PBEsol gives a neutral In-on-Ga antisite (site 1 of 6) in InGa6Sb7 [P1] (28-atom cell, from the pure elements) an E_form of 0.18 eV.
MACE-MPA-0 (machine-learned potential) predicts that NiSe2 (nickel diselenide) [I41/amd] has a volume per atom of 20.4 Å3/atom. In the lab, NiSe2 (Pa-3) shows a volume of 17.65 Å³/atom (diffraction).
MACE-MPA-0 (machine-learned potential) gives the (10-10) face of Ti2Ni3Cu3 [R32] (slab thickness = 5.9 Å) an E_surf of 1.78 J/m^2.
SevenNet-0 (machine-learned potential) predicts that the (001) face of Ca2RhN2 [I4/mmm] (slab thickness = 12.2 Å) has an E_surf of 0.45 J/m^2.